Computed values

| Formula | Symmetry | System | Method | Remark | Result | expt. |
|---|---|---|---|---|---|---|
| GaAl4N5 | I4/m | - | PET-OMAD-S (machine-learned potential) | - | elastic constant C44 274.0 GPa; Poisson's ratio (Hill average) 0.195; longitudinal speed of sound in a polycrystal 10.41 km/s; transverse speed of sound in a polycrystal 6.404 km/s; elastic Debye temperature 1030 K | - |
| monoclinic MgCdTeS | #6 | under +5.4% shear between [001] and [010] | GGA-PBEsol | without LO-TO splitting | top optical phonon 336 cm⁻¹ | - |
| tetragonal IrRuGe4 | #123 | - | HSE | - | volume 16.9 Å³ per atom | - |
| tetragonal TaNi2Si2 | #139 | in the unit cell of HfNi2Si2 | vdW-DF2 | - | density of states within about 0.2 eV of the Fermi level 0.523 states/eV per atom | - |
| Cu2Te2S | C2/m | -1.5% biaxial strain in the (001) plane | optB86b-vdW | - | density of states within about 0.2 eV of the Fermi level 0.463 states/eV per atom | - |
| monoclinic AsFCl2 | #8 | pressurized to 4.5 GPa | SevenNet-0+D3(BJ) (machine-learned potential) | - | volume 19.2 Å³ per atom | - |
| CsCaP | P4/nmm | - | PBE0 | - | computed band gap 3.21 eV | - |
| rhombohedral Hg7Se2Te5 | #160 | - | N12 | - | energy of formation -0.15 eV per atom | - |
| monoclinic ScBiO3 | #9 | -3% (001) biaxial strain | PBE0 | - | volume 13.2 Å³ per atom | unstrained ScBiO3 (C2): volume 13.73 Å³/atom (diffraction) |
| 2H-copper aluminum oxide | #194 | pressurized to 8 GPa | HSE | - | computed smallest direct gap 4.049 eV | - |
| rock-salt CaO | Fm-3m | at 8 GPa | AFQMC | - | volume 13.1 Å³ per atom | CaO (Fm-3m) at ambient pressure: volume 13.97 Å³/atom (293 K, diffraction) |
| Cs4BeAs2 | R-3m | - | r²SCAN | - | lowest optical phonon at the zone centre (negative if imaginary) 31.84 cm⁻¹; mean lattice thermal conductivity at 300 K 0.524 W/(m K); lattice thermal conductivity across the c axis at 300 K 0.536 W/(m K); lattice thermal conductivity along the c axis at 300 K 0.499 W/(m K); mean lattice thermal conductivity at 300 K with a single isotope of each element 0.524 W/(m K) | - |
| rhombohedral tantalum monoxide | #166 | - | HSE | - | volume 10.9 Å³ per atom | TaO (Fm-3m): volume 10.50 Å³/atom (diffraction) |
| tetragonal ordered BeS0.5Se0.5 | #122 | - | PET-OMat-S (machine-learned potential) | - | elastic constant C44 73.84 GPa; Poisson's ratio (Hill average) 0.212; longitudinal speed of sound in a polycrystal 6.935 km/s; transverse speed of sound in a polycrystal 4.192 km/s; elastic Debye temperature 549.0 K | - |
| tetragonal Cu2PdZn3 | #123 | - | optPBE-vdW | - | volume 13.8 Å³ per atom | - |
| SrMgC2O6 | R-3 | - | MACE-MPA-0+D3(BJ) (machine-learned potential) | - | volume 11.6 Å³ per atom | - |
| trigonal InGa5PBi5 | #156 | - | PET-MAD-S 1.6 (machine-learned potential) | - | elastic constant C44 20.06 GPa; Poisson's ratio (Hill average) 0.278; longitudinal speed of sound in a polycrystal 3.275 km/s; transverse speed of sound in a polycrystal 1.816 km/s; elastic Debye temperature 191.6 K | - |
| trigonal LaInSi2 | #164 | - | optPBE-vdW | - | volume 24.3 Å³ per atom | - |
| monoclinic Zn3PI3 | #6 | - | TASK | - | computed band gap 3.45 eV | - |
| PbCd3S4 | Cm | - | WC | doubtful: it includes the strain energy of another functional's geometry | energy of formation -0.52 eV per atom | - |
| tetragonal In4PbS3 | #139 | - | optB86b-vdW | - | density of states within about 0.2 eV of the Fermi level 0.273 states/eV per atom | - |
| tetragonal Ca2La4Sn2ON | #139 | - | HSE | - | energy of formation -1.33 eV per atom | - |
| monoclinic Au3Sn6BiSb2 | #12 | - | optB86b-vdW | - | density of states within about 0.4 eV of the Fermi level 0.473 states/eV per atom | - |
| monoclinic Co2P2SeS | #4 | - | optPBE-vdW | - | energy of mixing from CoPS and CoPSe in the P213 structure 14.72 meV/atom | - |